First-principles data

crystal & space group & system & functional & remark & result & measured \\
\hline
BiSF & P63mc & - & r²SCAN+D3(BJ) & - & volume 21 Å³ per atom & - \\
Ni$_3$O$_2$ & #63 & - & r²SCAN & - & volume 10 Å³ per atom & - \\
Ge$_5$MoRh$_4$ & #123 & - & HSE & - & formation energy -0.4 eV per atom & - \\
ordered Si$_{0.5}$Ge$_{0.5}$ & #187 & -0.75% (10-10) biaxial strain & GFN1-xTB (tight binding) & without LO-TO splitting & highest zone-center phonon frequency 382 cm⁻¹ & Si0.5Ge0.5 (diamond-type random alloy, Fd-3m): highest zone-centre phonon 490 cm⁻¹ (film, 300 K, Raman scattering) \\
Mg$_2$Hg$_3$SSe$_4$ & #160 & - & PET-OMat-S (machine-learned potential) & without LO-TO splitting & highest zone-center phonon frequency 291 cm⁻¹ & - \\
Y3LuS4Te2 & P-1 & P-1 order with 36% unlike pairs & HSE & doubtful: it includes the strain energy of another functional's geometry & energy relative to the C2 order -0.066 meV/atom & - \\
TiNiGe & #189 & +0.8% (10-10) biaxial strain & optPBE-vdW & - & calculated band gap 0.0 eV & - \\
SnPt$_2$S$_2$Se$_4$ & #156 & -1.2% uniaxial strain parallel to [1-100] & rev-vdW-DF2 & - & density of states within about 0.2 eV of the Fermi level 0.142 states/eV per atom; energy relative to the unstrained cell 1.016 meV/atom; uniaxial stress, positive in tension -1.263 GPa & - \\
MgCdSn$_2$O$_4$ & #65 & - & LDA & - & density of states within about 0.2 eV of the Fermi level 0.206 states/eV per atom & - \\
Tl$_3$GaAlSb$_5$ & #44 & -1.6% (010) biaxial strain & r²SCAN & - & calculated band gap 0.0 eV & - \\
MgZn$_2$Se$_3$ & #119 & - & GGA-PBEsol & - & lowest optical phonon at the zone centre (negative if imaginary) 65.21 cm⁻¹; mean electronic relative permittivity 6.395; long-wavelength refractive index (mean over directions) 2.529 & - \\
C$_2$H$_4$P$_4$ & #9 & - & LDA & doubtful: it includes the strain energy of another functional's geometry & formation energy 0.1 eV per atom & - \\
Cu2Cr3TaS8 & R-3m & - & WC & not the ground state & density of states within about 0.4 eV of the Fermi level 0.293 states/eV per atom; spin polarisation near the Fermi level 41.21 %; largest spin moment on one atom 2.762 μB & - \\
RuAl$_2$ & #63 & - & HSE & - & bulk modulus 183 GPa & - \\
ordered SnSe$_{0.25}$S$_{0.75}$ & #6 & -2.4% (010) biaxial strain & GGA-PBEsol & - & calculated smallest direct gap 0.392 eV & SnSe0.25S0.75 (alloy, orthorhombic, Pnma): smallest direct gap 1.2 eV (film, UV-Vis transmission) \\
Y$_2$WMoSi$_2$C & #8 & +1% uniaxial strain parallel to [001] & SCAN & - & density of states within about 0.2 eV of the Fermi level 0.240 states/eV per atom & - \\
C$_{10}$H$_8$N$_2$S$_2$ & #14 & at 3 GPa & HISS & - & calculated band gap 3.6 eV & - \\
BPH$_5$Br & #36 & - & HSE06+BSE & - & binding energy of the lowest direct exciton 1.732 eV; energy of the lowest bright exciton 4.472 eV; reflectance at 589 nm 8.893 %; refractive index at 589 nm 1.850 & - \\
W$_3$ZrS$_8$ & #187 & constrained to the W$_3$VS$_8$ lattice & r²SCAN+D3(BJ) & - & mean distance to the nearest neighbour 2.423 Å; mean distance from the Zr site to its 6 nearest neighbours 2.482 Å & - \\
TiCo & #221 & -3.6% uniaxial strain parallel to [111] & PBEsol+SOC & doubtful & largest spin moment on one atom 0.645 μB & - \\
SrCu$_2$GeSe$_4$ & #121 & - & GGA-PBEsol & - & shear modulus (Hill average) 13.43 GPa; Young's modulus (Hill average) 36.90 GPa; elastic constant C11 94.66 GPa; elastic constant C12 66.99 GPa; elastic constant C13 45.34 GPa; elastic constant C33 38.73 GPa & - \\
MoGeO$_4$ & #113 & - & TASK & - & density of states within about 0.4 eV of the Fermi level 0.172 states/eV per atom; spin polarisation near the Fermi level 99.99 %; largest spin moment on one atom 1.899 μB & - \\
MnPt$_3$ & #123 & - & SevenNet-0 (machine-learned potential) & - & volume 14 Å³ per atom & MnPt3 (Pm-3m): volume 14.80 Å³/atom (diffraction) \\
CaTiSiGeO$_7$ & #1 & constrained to the CaZrSiGeO$_7$ lattice & HSE06+BSE & - & binding energy of the lowest direct exciton 1.227 eV; energy of the lowest bright exciton 3.353 eV; refractive index at 589 nm with excitons 2.057 & - \\
SrAgSn & P-6m2 & - & HSE & - & formation energy -0.5 eV per atom & - \\
C$_3$NH$_5$Br & - & freestanding sheet & HSE & - & ionization potential 7.4 eV & - \\
MgVRh$_2$ & #225 & - & r²SCAN & - & elastic constant C12 175.1 GPa; elastic constant C44 60.01 GPa; largest spin moment on one atom 0.852 μB; Poisson's ratio (Hill average) 0.415; longitudinal speed of sound in a polycrystal 5.233 km/s; transverse speed of sound in a polycrystal 1.998 km/s & - \\
Lu$_2$GaSi$_2$ & #71 & - & PET-OMat-S (machine-learned potential) & without LO-TO splitting & highest zone-center phonon frequency 398 cm⁻¹ & - \\
Co$_3$Ni & #139 & -1% uniaxial strain parallel to [110] & GGA-PBEsol & - & net magnetic moment 1.4 μB per atom & - \\
SrZrTeO$_6$ & #149 & at 3 GPa & DD-r²SCANH & - & calculated band gap 6.0 eV & - \\
NiRu$_7$ & #187 & -1.5% (10-10) biaxial strain & r²SCAN & - & density of states within about 0.2 eV of the Fermi level 1.065 states/eV per atom; energy relative to the unstrained cell 12.31 meV/atom; mean in-plane stress, positive in tension -9.853 GPa & - \\
NaAu$_3$VTe$_4$ & #215 & - & r²SCAN+SOC & - & density of states within about 0.2 eV of the Fermi level 0.318 states/eV per atom; largest spin moment on one atom 1.583 μB; largest orbital moment on one atom, in size 0.044 μB & - \\